{"formula": "PbHgSeTe", "sg": "P3m1, trigonal", "xc": "DFT-LDA", "remark": "doubtful: the gap is so narrow that the bands may be crossed or inverted", "calculated energy band gap [eV]": 0.08}
{"formula": "Ca2FeSnO6", "sg": "P4/mmm", "case": "on the lattice of Sr2FeSnO6", "xc": "DFT (PBEsol)", "calculated energy band gap [eV]": 0.00}
{"formula": "spinel magnesium indium oxide", "sg": "Fd-3m, cubic", "xc": "MACE-MPA-0 (machine-learned potential)", "volume [Å^3/atom]": 13.2}
{"formula": "epsilon-FeSi-type nickel monosilicide", "xc": "DFT (PBE)", "B_0 [GPa]": 180, "measured": "bulk modulus 161 GPa (powder, diamond anvil cell XRD at room temperature)"}
{"formula": "bismuth chromite", "sg": "R32, rhombohedral", "case": "uniaxial strain ε = -1% along [0001]", "xc": "PBE+U", "largest local magnetic moment (spin contribution) [μ_B]": 2.947, "measured": "unstrained BiCrO3 (C2/c): ordered moment 2.55 μB (for Cr, by neutron diffraction)"}
{"formula": "Cu2GaAlO4", "sg": "P-3m1, trigonal", "case": "lattice parameters set to Cu2InAlO4 values", "xc": "hybrid DFT (HSE06)", "calculated energy band gap [eV]": 2.17, "measured": "unstrained CuAl0.5Ga0.5O2 (alloy, R-3m): band gap 2.84 eV (optical absorption)"}
{"formula": "1T-SnSe2", "sg": "P-3m1", "case": "-0.5% biaxial strain in the (0001) plane", "xc": "PBE+D3(BJ)", "E_strain [meV per atom]": 0.455, "⟨σ_∥⟩ (tension positive) [GPa]": -0.569}
{"formula": "cadmium bromide", "case": "nanosheet, lattice parameters set to CdCl2 values", "xc": "DFT (PBE)", "electron affinity χ [eV]": 3.81}
{"formula": "GaIn2BN4", "sg": "Cm, monoclinic", "case": "under 6 GPa", "xc": "rSCAN", "CBM effective mass [m_0]": 0.14}
{"formula": "zinc telluride", "case": "+2.4% biaxial strain parallel to (001)", "xc": "DFT (PBEsol)", "wavenumber of the lowest-lying optical phonon at the Brillouin zone centre (negative if imaginary) [cm^-1]": 173.5}
{"formula": "Co4GeSi3", "sg": "R3, rhombohedral", "case": "+2% uniaxial deformation along [1-100], cell otherwise fixed", "xc": "DFT (PBE)", "average nearest-neighbor distance ⟨d_NN⟩ [angstrom]": 2.342, "shortest Si–neighbor distance in the first coordination shell [angstrom]": 2.329, "largest Si–ligand distance in the first coordination shell [angstrom]": 2.840}
{"formula": "cubic lanthanum aluminate", "sg": "Pm-3m, cubic", "case": "+2.4% equibiaxial strain in (001), other strain components zero", "xc": "CHGNet 0.3.0 (machine-learned potential)", "wavenumber of the lowest-lying optical phonon at the Brillouin zone centre (negative if imaginary) [cm^-1]": -78.90}
{"formula": "B-vanadium pentoxide", "xc": "DFT (r2SCAN)", "remark": "doubtful: it includes the strain energy of another functional's geometry", "ΔH_f [eV/atom]": -2.46, "measured": "V2O5 (Pmmn): formation enthalpy -373 kcal/mol (298 K)"}
{"formula": "W2MoGe3Si3", "sg": "Cm, monoclinic", "xc": "SevenNet-0 (machine-learned potential)", "volume [Å^3/atom]": 14.5}
{"formula": "covellite CuS", "sg": "P63/mmc", "xc": "DFT (PBE)", "volume [Å^3/atom]": 17.3, "measured": "volume 16.97 Å³/atom (diffraction)"}
{"formula": "ZrTiSi4", "sg": "Amm2", "xc": "DFT (PBEsol)", "volume [Å^3/atom]": 15.2}